Simulation summary

Ge₃Si₂C [Imm2]; HSE; mean atomic volume: 17.6 Å3/atom
Pt2Cu5Ni [I4/mmm], +1% biaxial strain in the (100) plane; GGA-PBEsol; mean atomic volume: 12.3 Å3/atom
InAl5As3P3 [P3m1], -3% biaxial strain in the (0001) plane; r²SCAN; mean atomic volume: 21.5 Å3/atom
SnLi₂GeTe₄ [Fmm2]; GGA-PBEsol (remark: doubtful: it relaxed to a cell whose proportions differ from the given one's by over 8%); mean atomic volume: 29.6 Å3/atom
Zr2Nb2Pd [I4/mmm]; r²SCAN; mean atomic volume: 19.1 Å3/atom
Nb₂NaLiO₆ [Pmm2]; r²SCAN; mean atomic volume: 12.5 Å3/atom
ZrHfCa₂SbP₃ [Pm], at a pressure of 2 GPa; SCAN+rVV10; mean atomic volume: 21.9 Å3/atom
Ni₂Y₂Te [P6̄m2]; HSE; mean atomic volume: 22.2 Å3/atom
HfMo3S6Te2 [P3m1]; HSE06+D3(BJ); mean atomic volume: 19.1 Å3/atom
Mo2IrSi3 [P4/mmm]; MACE-MPA-0 (machine-learned potential); mean atomic volume: 13.6 Å3/atom
ordered Ta₀.₈Nb₀.₂ [R3̄m]; HSE03; mean atomic volume: 18.1 Å3/atom
HgSc4As4Se [R3m], -3% uniaxial strain along [11-20]; HSE; mean atomic volume: 28.4 Å3/atom
L12 Rh₃Zr; r²SCAN; mean atomic volume: 15.2 Å3/atom [experiment: volume = 14.68 Å³/atom (diffraction)]
CuBiO₂ [P6₃/mmc]; GGA-PBEsol; mean atomic volume: 17.1 Å3/atom
Mo₅V₃ [P4/mmm]; r²SCAN; mean atomic volume: 14.6 Å3/atom
ZnBa₂ [C2/m]; HISS; mean atomic volume: 44.8 Å3/atom